First-principles data

With MACE-MPA-0+D3(BJ) (machine-learned potential), we obtain for SrAl2ZrO6 (I-42m, tetragonal) a lowest optical phonon frequency at Γ (imaginary shown as negative) of -237.3 1/cm.
With PBE+D3(BJ), we obtain for Ca2CdSnH8 (P4mm, tetragonal) a ΔEf of -0.12 eV/atom.
Calculations on P (Cmce, orthorhombic) ((010) in-plane biaxial strain of -0.5%) with LDA yield a V/N of 16.8 A^3/atom. Experiment gives unstrained P (Cmce) a volume of 19.03 Å³/atom (293 K, diffraction).
Calculations on PdTe2 (Pa-3, cubic) with PET-MAD-S 1.6 (machine-learned potential) (remark: without LO-TO splitting) yield a highest Γ-point phonon frequency of 137 1/cm.
With RPBE, we obtain for Hf2ZrTiSi4 (Pm, monoclinic) ((010) in-plane biaxial strain of -0.8%) a density of states within about 0.2 eV of the Fermi energy of 0.249 states/eV per atom.
With PBEsol, we obtain for Na2CaOF2 (P4/mmm, tetragonal) a lowest optical phonon frequency at Γ (imaginary shown as negative) of 107.2 1/cm, a mean electronic dielectric constant ε∞ of 2.309, a directionally averaged long-wavelength refractive index of 1.519 and a birefringence (ne − no) of 0.054.
Calculations on SnZn3Te4 (P4/mmm, tetragonal) with PBE yield a V/N of 26.3 A^3/atom.
With PBE, we obtain for TaNbP2 (Imm2, orthorhombic) (uniaxial strain ∥ [100]: +0.5%) (remark: doubtful: the k-mesh, or the interpolation on it, may be too coarse) a lowest optical phonon frequency at Γ (imaginary shown as negative) of 156.5 1/cm.
Calculations on GaAl5P6 (Cm, monoclinic) (uniaxial strain ∥ [010]: -0.8%) with LDA yield a hole effective mass (harmonic mean over directions) of 0.304 m0.
With HSE06, we obtain for In2PAs (Pmm2, orthorhombic) a calculated bandgap energy of 0.64 eV.
With PBE, we obtain for Sn3N4 (I-43d) (remark: doubtful) a hole effective mass (harmonic mean over directions) of 2.441 m0.
With MACE-MPA-0 (machine-learned potential), we obtain for BiScO3 (P4mm, tetragonal) (at a pressure of 8 GPa) a V/N of 13.8 A^3/atom. As measured, BiScO3 (C2) at ambient pressure has a volume of 13.73 Å³/atom (diffraction).
With PBEsol, we obtain for Nb2WRuO8 (Pmmm, orthorhombic) a V/N of 11.2 A^3/atom.
Calculations on Sn3GeSi2N8 (Pm, monoclinic) ((010) in-plane biaxial strain of -0.8%) with SevenNet-0 (machine-learned potential) yield an elastic strain energy of 1.688 meV per atom and a ⟨σ∥⟩ (tension positive) of -2.389 GPa.
Calculations on WCrO4 (P-42_1m, tetragonal) ((110) in-plane biaxial strain of -1.5%) with r2SCAN yield a calculated bandgap energy of 0.44 eV.
Calculations on a sheet of WSe2 with PBE yield a CBM depth below vacuum of 3.57 eV.
With PBE, we obtain for SnGe2Se2Te (P3m1, trigonal) (uniaxial strain ∥ [11-20]: +1.5%) a length of lattice vector a of 4.151 Å, a c lattice constant of 10.65 Å, a density of 5.693 g/cm^3, an average nearest-neighbour interatomic distance of 2.789 Å, a d_min(Te–first shell) of 2.835 Å and a distance from Te to its farthest first-shell neighbor of 2.858 Å.
With PBE, we obtain for Ta2WN3 (P-6, hexagonal) a calculated bandgap energy of 0.00 eV.
Calculations on BaLiAgGeSe4 (I-4, tetragonal) (uniaxial strain ∥ [001]: +1%) with WC yield a V/N of 25.9 A^3/atom.
With r2SCAN, we obtain for B2 MgAg (Pm-3m) (+3% uniaxial strain along [110]) (remark: without LO-TO splitting) a highest Γ-point phonon frequency of 211 1/cm.
With PBE, we obtain for Ag3Cu3SnBi (Pmm2, orthorhombic) a V/N of 18.2 A^3/atom.
Calculations on WNb2SnS8 (C2/m) with PET-OMAD-S (machine-learned potential) yield a V/N of 20.3 A^3/atom.
Calculations on AlB7N6P2 (Pm, monoclinic) with PBE+D3(BJ) yield a ΔEf of -0.64 eV/atom.
With r2SCAN, we obtain for TaNbCo3Cu3 (P-6m2, hexagonal) (+2.4% biaxial strain parallel to (11-20), zero out-of-plane strain) a density of states within about 0.2 eV of the Fermi energy of 0.786 states/eV per atom, an elastic strain energy of 21.24 meV per atom and a ⟨σ∥⟩ (tension positive) of 10.82 GPa.
With PBE, we obtain for Al3P2As (P3m1, trigonal) an effective mass of electrons of 0.37 m0.
With PBE, we obtain for Nb2TiC (P63/mmc) a density of 6.740 g/cm^3, an average nearest-neighbour interatomic distance of 2.387 Å, a length of lattice vector a of 3.089 Å, a c lattice constant of 14.65 Å and an avg. NN distance at the Ti site (12 neighbors) of 3.038 Å.
With r2SCAN, we obtain for InGa2AsBi2 (Cm, monoclinic) a V/N of 30.6 A^3/atom.
Calculations on Al4GaP4Sb (Cm) (-3% biaxial strain in the (001) plane) with mBJ yield a calculated Eg^dir of 1.156 eV.
With PBEsol, we obtain for TlYS2 (R-3m) (on the lattice of TlBiS2) (remark: without LO-TO splitting) a highest Γ-point phonon frequency of 251 1/cm.
Calculations on La3FeAl2O9 (P4/mmm, tetragonal) ((110) in-plane biaxial strain of +2%) with PBEsol (remark: doubtful) yield a largest on-site spin moment of 2.100 μ_B.
With PET-MAD-S 1.6 (machine-learned potential), we obtain for Hf2Zr2C3As (R-3m, rhombohedral) a shear modulus (VRH average) of 130.8 GPa, a Hill Young's modulus EH of 317.4 GPa, an elastic stiffness coefficient c11 of 350.3 GPa, an elastic stiffness coefficient c12 of 84.17 GPa, an elastic stiffness coefficient c13 of 114.5 GPa and an elastic stiffness coefficient c33 of 334.8 GPa.
With PBE, we obtain for CV2 (P-3m1, trigonal) (remark: without LO-TO splitting) a highest Γ-point phonon frequency of 674 1/cm.